Crystal	Space group	Case	Method	Result	experiment
LiCaAlF6 (LiCAF)	-	-	PBEsol	E_f -3.59 eV/atom	-
γ-Si3N4	Fd-3m	-	PBE	calculated bandgap energy 3.33 eV	band gap = 4.8 eV (cubic spinel, powder, soft X-ray absorption and emission spectroscopy)
CdI2-type TiCl2	-	-	r²SCAN	calculated bandgap energy 0.80 eV	-
buetschliite (K2Ca(CO3)2)	-	-	rVV10	calculated smallest direct gap 4.25 eV	-
spinel CdSc2S4	-	-	LDA	calculated bandgap energy 0.65 eV	band gap = 2.3 eV (spinel)
T′-phase Nd2CuO4	-	after r2SCAN+U structural relaxation	r2SCAN+U with independent particles and r2SCAN+U's gap	high-frequency relative permittivity 5.67	-
Ba(IO3)2·H2O	C2/c	-	PBE	a 13.623 Å; length of lattice vector b 8.248 Å; lattice constant c 9.115 Å; lattice angle β 131.78 degrees	b = 7.981 Å (single crystal, 295 K, single-crystal X-ray diffraction, on the paper's own axes)
Mn2Al3Si3O11(OH)3	P21/m	-	HSE06	G_iso 81.6 GPa; effective isotropic Young modulus Y 205 GPa; ν (polycrystalline) 0.254; elastic stiffness constant C11 220 GPa; elastic stiffness constant C12 90.1 GPa; elastic stiffness constant C13 82.8 GPa	-
EuCd2P2	P-3m1	-	PBE0	calculated bandgap energy 1.54 eV	band gap = 1.23 eV (4 K, infrared transmission edge)
ErPt3	Pm-3m	-	HSE06+D3	a 3.996 Å	a = 4.05 Å (ordered Cu3Au type)
Sr2Co2O5	Ima2	-	HSE06+D3	G_iso 56.8 GPa; effective isotropic Young modulus Y 148 GPa; ν (polycrystalline) 0.299; elastic stiffness constant C11 188 GPa; elastic stiffness constant C12 101 GPa; elastic stiffness constant C13 83.0 GPa	-
cubic Na2S	-	-	r2SCAN+D4	E_f -1.27 eV/atom	formation enthalpy = -372 kJ/mol (cubic, 298 K)
Ca2CuO3	Immm	-	LDA	G_iso 75.8 GPa; effective isotropic Young modulus Y 192 GPa; ν (polycrystalline) 0.267; elastic stiffness constant C11 202 GPa; elastic stiffness constant C12 45.9 GPa; elastic stiffness constant C13 59.0 GPa	-
zinc-blende CuCl	F-43m	r2SCAN-optimized structure	r2SCAN0	calculated bandgap energy 3.38 eV	band gap = 3.3 eV
hexagonal HoMnO3	P63cm	-	revPBE	elastic stiffness constant C33 296 GPa; elastic stiffness constant C44 87.1 GPa; elastic stiffness constant C66 54.3 GPa	-
Ca2ZnSi2O7	P-421m	-	HSE06+D3	calculated bandgap energy 6.02 eV	-
Ba4Ge3S9Cl2	P63	-	vdW-DF-cx	a 9.728 Å; lattice constant c 11.992 Å	a = 9.82, c = 12.054 Å (hexagonal)
elpasolite Cs2NaBiCl6	-	-	optB86b-vdW	a 10.816 Å	a = 10.839 Å (cubic double perovskite, single crystal, 300 K, X-ray diffraction)
KCu4AsS4	P21	-	r²SCAN	a 6.496 Å; length of lattice vector b 6.381 Å; lattice constant c 9.568 Å; lattice angle β 102.98 degrees	-
spinel ZnCr2S4	Fd-3m	-	B3LYP	elastic stiffness constant C33 136 GPa; elastic stiffness constant C44 55.1 GPa; elastic stiffness constant C66 55.1 GPa	-
α-Li3BO3	-	-	revPBE	a 3.362 Å; length of lattice vector b 9.301 Å; lattice constant c 8.478 Å; lattice angle β 101.79 degrees	-
CsMnBr3	P63/mmc	-	vdW-DF3-opt2	E_f -1.27 eV/atom	-
HfAu3	Pmmn	-	optB86b-vdW	E_f -0.51 eV/atom	-
kesterite Cu2ZnGeSe4	-	-	HSEsol	calculated smallest direct gap 1.17 eV	band gap = 1.38 eV (powder, diffuse reflectance)